HSE06 hybrid DFT run on WGe5C6 (C222), at 3 GPa finished: volume per atom = 12 Å³ per atom
optB88-vdW run on rhombohedral PtLa2Te (R-3m, #166) finished: lowest Γ-point phonon frequency excluding acoustic modes (imaginary reported as negative) = 72.62 cm-1
MACE-MPA-0 (machine-learned potential) run on tetragonal Pt4Cu (I4/m, #87) finished: formation energy from the elements = -0.1 eV/atom
r2SCAN meta-GGA run on Rb2TeO2F4 (C2/m) finished: electron effective mass = 0.82 m₀
HSE06 hybrid DFT run on tetragonal SnNbTa (I4mm, #107) (remark: doubtful: it includes the strain energy of another functional's geometry) finished: formation energy from the elements = -0.2 eV/atom
r2SCAN meta-GGA run on tetragonal VCuAg2Te4 (P-42m, #111) finished: lattice constant a = 6.364 angstrom, c lattice constant = 5.976 angstrom, density = 5.767 g cm⁻³, mean nearest-neighbour (NN) spacing = 2.593 angstrom
HSEsol run on delafossite YCuO2 (R-3m), +1.5% shear strain between [11-20] and [1-100] finished: calculated band gap = 3.9 eV; vs lab value: unstrained YCuO2 (phase not stated): optical gap = 3.5 eV
PBEsol+DMFT run on monoclinic GaMn2C (C2/m, #12) finished: maximum long-time d-shell magnetic moment in the paramagnetic phase = 1.645 μ_B, maximum short-time (τ = 0) d-shell moment = 2.455 μ_B, quasiparticle mass renormalisation = 4.010
PET-OMAD-S (machine-learned potential) run on tetragonal PdV (P4/mmm, #123) finished: Hill shear modulus = 117.5 GPa, VRH Young's modulus = 296.5 GPa, single-crystal elastic constant C11 = 412.4 GPa, single-crystal elastic constant C12 = 81.81 GPa, single-crystal elastic constant C13 = 128.3 GPa, single-crystal elastic constant C33 = 369.8 GPa
r2SCAN meta-GGA run on Ag2CdSiSe4 (I-42m) finished: lattice constant a = 5.833 angstrom, c lattice constant = 12.10 angstrom, density = 5.425 g cm⁻³, mean nearest-neighbour (NN) spacing = 2.430 angstrom
DFT-LDA run on trigonal Sn2Hg2CaSr (P3m1, #156) (remark: doubtful: it includes the strain energy of another functional's geometry) finished: formation energy from the elements = -0.7 eV/atom
DFT (PBEsol) run on tetragonal PtV (P4/mmm, #123), +1% uniaxial strain along [001] finished: density of electronic states g(E) within roughly 0.2 eV on either side of the Fermi level = 0.702 states/eV per atom, mean Fermi speed = 4.588 10⁵ m/s, energy relative to the unstrained structure = 1.488 meV per atom, uniaxial stress σ (positive in tension) = 3.697 GPa
r2SCAN meta-GGA run on Hf2Pt2TlSb (I-42d) finished: formation energy from the elements = -0.9 eV/atom
r2SCAN meta-GGA run on orthorhombic PtAuRuTi (Pmmm, #47) finished: calculated band gap = 0.0 eV
DFT-LDA run on tetragonal TaF4 (tantalum tetrafluoride) (I4/mmm, #139), -3% biaxial strain in the (001) plane finished: calculated band gap = 0.0 eV
HSE06 hybrid DFT run on hexagonal SnTi4C2Se (P-6m2, #187), on the lattice of Zr4SnC2Se finished: calculated band gap = 0.0 eV
rVV10 run on monoclinic Sn2VSe4Te2 (C2/m, #12) (remark: not the ground state) finished: density of electronic states g(E) within roughly 0.2 eV on either side of the Fermi level = 0.790 states/eV per atom, spin polarisation near the Fermi level = 11.74 %, Hill shear modulus = 11.72 GPa, VRH Young's modulus = 31.93 GPa, max. atomic spin moment ms = 1.159 μ_B, isotropic Poisson ratio (VRH) = 0.362
r2SCAN meta-GGA run on monoclinic Au5Cr (P2/m, #10) (remark: not the ground state) finished: magnetic moment = 0.7 Bohr magnetons per atom
DFT (PBEsol) run on tetragonal Sr4GeTe5 (I4/mmm, #139) finished: volume per atom = 34 Å³ per atom
HISS run on MgBiO3 (R-3) (remark: without LO-TO splitting) finished: highest Γ-point phonon frequency = 669 cm-1
HISS run on TiNi2 (Cmcm), +2% uniaxial strain along [010] (remark: doubtful: the average over energy may be far from the value at the Fermi level itself, and can even change the other way) finished: density of electronic states g(E) within roughly 0.2 eV on either side of the Fermi level = 0.460 states/eV per atom
DFT (PBEsol) run on tetragonal Cu3RhPt2 (P4/mmm, #123) finished: density of electronic states g(E) within roughly 0.2 eV on either side of the Fermi level = 1.223 states/eV per atom, spin polarisation near the Fermi level = -15.78 %, Hill shear modulus = 68.22 GPa, VRH Young's modulus = 185.7 GPa, single-crystal elastic constant C11 = 331.1 GPa, single-crystal elastic constant C12 = 157.8 GPa
DFT (PBEsol) run on cubic Rb3SeO4H (P-43m, #215), on the lattice of Cs3SeO4H (remark: without LO-TO splitting) finished: highest Γ-point phonon frequency = 799 cm-1
PET-OMAD-S (machine-learned potential) run on double perovskite barium magnesium tungstate finished: volume per atom = 13 Å³ per atom; vs lab value: volume = 13.35 Å³/atom (diffraction)
MACE-MPA-0 (machine-learned potential) run on monoclinic Ge6STe5 (C2/m, #12) finished: incompressibility = 50 GPa
HSE06 hybrid DFT run on cubic AuPt6As (Fm-3m, #225), on the lattice of Pt6AuSb finished: calculated band gap = 0.0 eV
EAM (force field) run on tetragonal AlTa8 (I4/mmm, #139), +1% biaxial strain in the (001) plane finished: volume per atom = 18 Å³ per atom
DFT-LDA run on Ba2MgTeO6 (Fm-3m) finished: lowest Γ-point phonon frequency excluding acoustic modes (imaginary reported as negative) = 131.5 cm-1
HSE06 hybrid DFT run on tetragonal RhVNb2 (P4/mmm, #123) finished: lowest Γ-point phonon frequency excluding acoustic modes (imaginary reported as negative) = 78.87 cm-1
PBEsol+U run on GaPO4 (I-4) finished: calculated band gap = 4.8 eV; vs lab value: GaPO4 (P3121): band gap = 7.1 eV
r2SCAN meta-GGA run on tetragonal NiK2Sr2O2S2 (I4/mmm, #139) finished: magnetic moment = 0.2 Bohr magnetons per atom
SOGGA run on tetragonal InSb (indium(III) antimonide) (I41/amd, #141) finished: volume per atom = 26 Å³ per atom; vs lab value: InSb (F-43m): volume = 34.12 Å³/atom (diffraction)